First-principles data

Sc2GeSiO7 (space group Cm), +2.4% biaxial strain in the (010) plane, other dimensions held by PET-OMAD-S (machine-learned potential) → strain energy 14.44 meV atom⁻¹, average in-plane normal stress (+ tensile, − compressive) 7.760 GPa
LaYCu2Sb4 (space group P4mm) by MACE-MPA-0 (machine-learned potential) → elastic tensor component C$_{11}$ 115.3 GPa, elastic tensor component C$_{12}$ 47.52 GPa, elastic tensor component C$_{13}$ 49.85 GPa, elastic tensor component C$_{33}$ 96.61 GPa, elastic tensor component C$_{44}$ -16.85 GPa
monoclinic In$_2$Ga$_2$AsSb$_3$ (space group Cm, No. 8), biaxially strained by +0.5% in the (001) plane by PW91 → theoretical band-gap energy 0.00 eV
monoclinic ScInN$_2$ (space group C2/m, No. 12), -0.8% strain applied along the [001] axis by SevenNet-l3i5+D3(BJ) (machine-learned potential) → strain energy 0.570 meV atom⁻¹, uniaxial stress σ (positive in tension) -1.901 GPa
tetragonal RbZn$_4$As$_3$ (space group P4/mmm, No. 123) by LDA → volume per atom 20.9 Å3/atom; vs observed: volume = 22.52 Å³/atom (200 K, diffraction)
trigonal NaLiS$_2$ (space group P3m1, No. 156), biaxially strained by +1.5% in the (0001) plane by PBEsol → cell length a 4.288 Å, unit cell dimension c 9.783 Å, mass per unit volume 2.005 g/cc, ⟨d$_{NN}$⟩ 2.462 Å, shortest center-to-vertex distance in the Li coordination polyhedron 2.686 Å, longest Li–X distance (X = first-shell neighbor) 2.781 Å
trigonal CrMnTe$_2$ (space group P-3m1, No. 164) by LDA → average DOS within approximately ±0.2 eV of the Fermi level 0.779 states/eV per atom, average Fermi velocity 2.539 10⁵ m/s, degree of spin polarisation around E$_F$ -23.19 %, maximum spin magnetic moment on a single atom 3.442 μ_B
monoclinic MnFe$_2$Ni (space group C2/m, No. 12) by PET-OMat-S (machine-learned potential) (remark: without LO-TO splitting) → ω$_{max}$(Γ) 272 cm-1